In experiments on Fe3C (Pnma), the volume is 9.66 Å³/atom (60 K, diffraction).
Q: What does r2SCAN give for Fe3C (space group No. 167)?
A: The volume per atom is 10.2 Å3/atom.

Q: What does r2SCAN give for ScZrFeNi (space group No. 99)?
A: The volume per atom is 16.0 Å3/atom.

Task: estimate the r2SCAN result for Nb2FeCo3 (space group P63/mmc).
Answer: volume per atom 13.1 Å3/atom

Task: estimate the r2SCAN result for Na2Al2ZrS6 (space group No. 12).
Answer: volume per atom 20.4 Å3/atom

Task: estimate the r2SCAN result for NbW4 (space group No. 12).
Answer: volume per atom 16.2 Å3/atom

Task: estimate the r2SCAN result for Pd5AlTe (space group No. 123).
Answer: volume per atom 16.7 Å3/atom

Q: What does r2SCAN+rVV10 give for FrBr (space group No. 225)?
A: The volume per atom is 50.0 Å3/atom.

Q: What does r2SCAN+rVV10 give for C36H30Cl4O2P2Ti (space group No. 2)?
A: The volume per atom is 11.1 Å3/atom.

Q: What does r2SCAN+rVV10 give for C12H18MoN4O4 (space group No. 9)?
A: The volume per atom is 9.3 Å3/atom.

Q: What does r2SCAN give for Sr3Cu2In9 (space group No. 71)?
A: The volume per atom is 25.6 Å3/atom.

Measurements on C12H8O2S (P21) find a volume of 11.09 Å³/atom (123 K, diffraction).
Q: What does r2SCAN+rVV10 give for C12H8O2S (space group P21)?
A: The volume per atom is 10.4 Å3/atom.

Task: estimate the r2SCAN result for Mg2Pd3Ga2 (space group No. 12).
Answer: volume per atom 16.4 Å3/atom

Task: estimate the r2SCAN+rVV10 result for Ba8As5O (space group I-4).
Answer: volume per atom 33.4 Å3/atom

Q: What does r2SCAN give for NiCu5Zn (space group No. 8)?
A: The volume per atom is 11.5 Å3/atom.

Q: What does r2SCAN+rVV10 give for Sb4O5F2 (space group No. 14)?
A: The volume per atom is 17.6 Å3/atom.

Q: What does r2SCAN+rVV10 give for NaAu2PSe4 (space group I222)?
A: The volume per atom is 25.1 Å3/atom.

Q: What does r2SCAN give for Fr3CmSb2O6 (space group P-3m1)?
A: The volume per atom is 23.9 Å3/atom.

Q: What does r2SCAN give for ScAl2 (space group No. 194)?
A: The volume per atom is 18.0 Å3/atom.

Q: What does r2SCAN give for YZrAu4 (space group No. 123)?
A: The volume per atom is 19.7 Å3/atom.

Task: estimate the r2SCAN+rVV10 result for Ba3Te2S (space group No. 164).
Answer: volume per atom 39.3 Å3/atom

Q: What does r2SCAN+rVV10 give for Cs2PbPoSe (space group No. 11)?
A: The volume per atom is 49.2 Å3/atom.

Q: What does r2SCAN give for NiCu2 (space group No. 8)?
A: The volume per atom is 11.1 Å3/atom.

Task: estimate the r2SCAN result for Rb3KZn2F9 (space group P-3m1).
Answer: volume per atom 15.8 Å3/atom

Task: estimate the r2SCAN result for Gd2CuGa3 (space group No. 156).
Answer: volume per atom 20.2 Å3/atom